DFT results

Calculations on Cs2PtI6 (cesium platinum iodide) (space group Fm-3m, cubic) (+2.4% (001) biaxial strain, out-of-plane dimension fixed) with GGA-PBEsol yield a calculated band gap of 0.46 eV. Experimentally, unstrained Cs2PtI6 (Fm-3m) has an optical gap of 1.3 eV (powder, UV-vis-NIR with integrating sphere).